We ran r2SCAN+U on Co3Cs2F12Sr (space group C2/m) and found that its Cs-site Vzz is -3.05 ×10²¹ V/m², its asymmetry parameter of the electric field gradient at Cs is 0.76, its magnitude of the Cs quadrupole coupling constant is 0.253 MHz, its position of the highest-frequency peak in the cesium NQR spectrum is 0.051 MHz, its Sr-site Vzz is -7.67 ×10²¹ V/m² and its asymmetry parameter of the electric field gradient at Sr is 0.76.
We ran r2SCAN meta-GGA on La6Co13Sn (space group I4/mcm) and found that its Sn-site Vzz is -1.02 ×10²¹ V/m² and its asymmetry parameter of the electric field gradient at Sn is 0.00.
When P3STh4 (space group R-3m) is calculated with r2SCAN meta-GGA, the S-site Vzz is -0.40 ×10²¹ V/m², the asymmetry parameter of the electric field gradient at S is 0.00, the magnitude of the S quadrupole coupling constant is 0.667 MHz and the position of the highest-frequency peak in the sulfur NQR spectrum is 0.333 MHz.
We ran r2SCAN+rVV10 on Br2ClPbRb (space group I4/mcm) and found that its Rb-site Vzz is -3.68 ×10²¹ V/m², its asymmetry parameter of the electric field gradient at Rb is 0.00, its magnitude of the Rb quadrupole coupling constant is 11.9 MHz, its position of the highest-frequency peak in the rubidium NQR spectrum is 5.93 MHz, its Pb-site Vzz is 2.77 ×10²¹ V/m² and its asymmetry parameter of the electric field gradient at Pb is 0.00.
When Ag2Zn4Zr3 (space group P-3m1) is calculated with r2SCAN meta-GGA, the Ag-site Vzz is 4.48 ×10²¹ V/m² and the asymmetry parameter of the electric field gradient at Ag is 0.00.
When Bi3FO4 (space group R-3m) is calculated with r2SCAN meta-GGA, the F-site Vzz is 1.52 ×10²¹ V/m² and the asymmetry parameter of the electric field gradient at F is 0.00.
When La2Rh9Sr (space group R-3m) is calculated with r2SCAN meta-GGA, the Sr-site Vzz is 6.73 ×10²¹ V/m², the asymmetry parameter of the electric field gradient at Sr is 0.00, the magnitude of the Sr quadrupole coupling constant is 49.7 MHz, the position of the highest-frequency peak in the strontium NQR spectrum is 8.28 MHz, the La-site Vzz is 1.57 ×10²¹ V/m² and the asymmetry parameter of the electric field gradient at La is 0.00.
We ran r2SCAN meta-GGA on Cu6Zn3Si (space group P21/m) and found that its Si-site Vzz is 1.60 ×10²¹ V/m² and its asymmetry parameter of the electric field gradient at Si is 0.13.
When MgPd2Zn3 (space group C2/c) is calculated with r2SCAN meta-GGA, the Mg-site Vzz is -0.88 ×10²¹ V/m², the asymmetry parameter of the electric field gradient at Mg is 0.62, the magnitude of the Mg quadrupole coupling constant is 4.23 MHz, the position of the highest-frequency peak in the magnesium NQR spectrum is 1.19 MHz, the Pd-site Vzz is -2.55 ×10²¹ V/m² and the asymmetry parameter of the electric field gradient at Pd is 0.71.
When K2PuHfTe4 (space group P2/m) is calculated with r2SCAN+rVV10, the Hf-site Vzz is -6.00 ×10²¹ V/m², the asymmetry parameter of the electric field gradient at Hf is 0.44, the magnitude of the Hf quadrupole coupling constant is 489 MHz and the position of the highest-frequency peak in the hafnium NQR spectrum is 103 MHz.
We ran r2SCAN meta-GGA on Mg2NiP (space group Amm2) and found that its Ni-site Vzz is -2.81 ×10²¹ V/m², its asymmetry parameter of the electric field gradient at Ni is 0.92, its magnitude of the Ni quadrupole coupling constant is 11.0 MHz, its position of the highest-frequency peak in the nickel NQR spectrum is 6.23 MHz, its P-site Vzz is 1.26 ×10²¹ V/m² and its asymmetry parameter of the electric field gradient at P is 0.72.
Measurements on BN (P63/mmc) find a quadrupole coupling of 2.922 MHz (for B, for ¹¹B, at room temperature, by nuclear quadrupole resonance, on a flake about 30 nm thick). When boron nitride (space group Fmm2) is calculated with r2SCAN+rVV10, the B-site Vzz is 2.93 ×10²¹ V/m², the asymmetry parameter of the electric field gradient at B is 0.00, the magnitude of the B quadrupole coupling constant is 2.87 MHz, the position of the highest-frequency peak in the boron NQR spectrum is 1.44 MHz, the N-site Vzz is -0.21 ×10²¹ V/m² and the asymmetry parameter of the electric field gradient at N is 0.05.
When HO5PrS (space group P2_1/c) is calculated with r2SCAN meta-GGA, the H-site Vzz is 4.08 ×10²¹ V/m², the asymmetry parameter of the electric field gradient at H is 0.02, the magnitude of the H quadrupole coupling constant is 0.282 MHz, the position of the highest-frequency peak in the hydrogen NQR spectrum is 0.213 MHz, the S-site Vzz is 1.63 ×10²¹ V/m² and the asymmetry parameter of the electric field gradient at S is 0.52.
We ran r2SCAN+rVV10 on SbTa (space group P4/nmm) and found that its Ta-site Vzz is 5.28 ×10²¹ V/m², its asymmetry parameter of the electric field gradient at Ta is 0.00, its magnitude of the Ta quadrupole coupling constant is 405 MHz, its position of the highest-frequency peak in the tantalum NQR spectrum is 86.8 MHz, its Sb-site Vzz is 6.65 ×10²¹ V/m² and its asymmetry parameter of the electric field gradient at Sb is 0.00.
When BaRh5Sb2 (space group Immm) is calculated with r2SCAN meta-GGA, the Ba-site Vzz is -1.52 ×10²¹ V/m², the asymmetry parameter of the electric field gradient at Ba is 0.07, the magnitude of the Ba quadrupole coupling constant is 8.67 MHz, the position of the highest-frequency peak in the barium NQR spectrum is 4.34 MHz, the Sb-site Vzz is 12.1 ×10²¹ V/m² and the asymmetry parameter of the electric field gradient at Sb is 0.11.
When GaLa6Ru2 (space group C2/m) is calculated with r2SCAN meta-GGA, the Ru-site Vzz is 15.3 ×10²¹ V/m², the asymmetry parameter of the electric field gradient at Ru is 0.20, the magnitude of the Ru quadrupole coupling constant is 170 MHz, the position of the highest-frequency peak in the ruthenium NQR spectrum is 50.7 MHz, the Ga-site Vzz is -2.97 ×10²¹ V/m² and the asymmetry parameter of the electric field gradient at Ga is 0.20.
We ran r2SCAN+rVV10 on germanium(IV) fluoride (space group I4/mmm) and found that its Ge-site Vzz is -21.6 ×10²¹ V/m², its asymmetry parameter of the electric field gradient at Ge is 0.00, its magnitude of the Ge quadrupole coupling constant is 102 MHz and its position of the highest-frequency peak in the germanium NQR spectrum is 17.1 MHz.
When Y2Pt4ZnSi3 (space group P-4m2) is calculated with r2SCAN meta-GGA, the Y-site Vzz is 3.56 ×10²¹ V/m², the asymmetry parameter of the electric field gradient at Y is 0.31, the Zn-site Vzz is -1.44 ×10²¹ V/m², the asymmetry parameter of the electric field gradient at Zn is 0.00, the magnitude of the Zn quadrupole coupling constant is 4.24 MHz and the position of the highest-frequency peak in the zinc NQR spectrum is 1.27 MHz.
When Cl8Fr2Mn3 (space group C2/m) is calculated with r2SCAN+U+rVV10, the Fr-site Vzz is -31.1 ×10²¹ V/m² and the asymmetry parameter of the electric field gradient at Fr is 0.28.
We ran r2SCAN meta-GGA on PdTi4Zn3 (space group Pmma) and found that its Pd-site Vzz is 2.92 ×10²¹ V/m², its asymmetry parameter of the electric field gradient at Pd is 0.87, its magnitude of the Pd quadrupole coupling constant is 46.6 MHz and its position of the highest-frequency peak in the palladium NQR spectrum is 12.6 MHz.
When InMnScTe3 (space group P2_1/m) is calculated with r2SCAN+rVV10, the Mn-site Vzz is 0.71 ×10²¹ V/m², the asymmetry parameter of the electric field gradient at Mn is 0.93, the magnitude of the Mn quadrupole coupling constant is 5.69 MHz, the position of the highest-frequency peak in the manganese NQR spectrum is 1.52 MHz, the Sc-site Vzz is 0.57 ×10²¹ V/m² and the asymmetry parameter of the electric field gradient at Sc is 0.53.
When CaFeO2I (space group C2/m) is calculated with r2SCAN+U, the Ca-site Vzz is -3.08 ×10²¹ V/m², the asymmetry parameter of the electric field gradient at Ca is 0.21, the magnitude of the Ca quadrupole coupling constant is 3.04 MHz, the position of the highest-frequency peak in the calcium NQR spectrum is 0.649 MHz, the Fe-site Vzz is -6.26 ×10²¹ V/m² and the asymmetry parameter of the electric field gradient at Fe is 0.57.
When PuSn3 (space group Pm-3m) is calculated with r2SCAN meta-GGA, the Sn-site Vzz is 18.1 ×10²¹ V/m² and the asymmetry parameter of the electric field gradient at Sn is 0.06.
When AuIrNi (space group P4/nmm) is calculated with r2SCAN meta-GGA, the Ni-site Vzz is 0.53 ×10²¹ V/m², the asymmetry parameter of the electric field gradient at Ni is 0.00, the magnitude of the Ni quadrupole coupling constant is 2.06 MHz and the position of the highest-frequency peak in the nickel NQR spectrum is 1.03 MHz.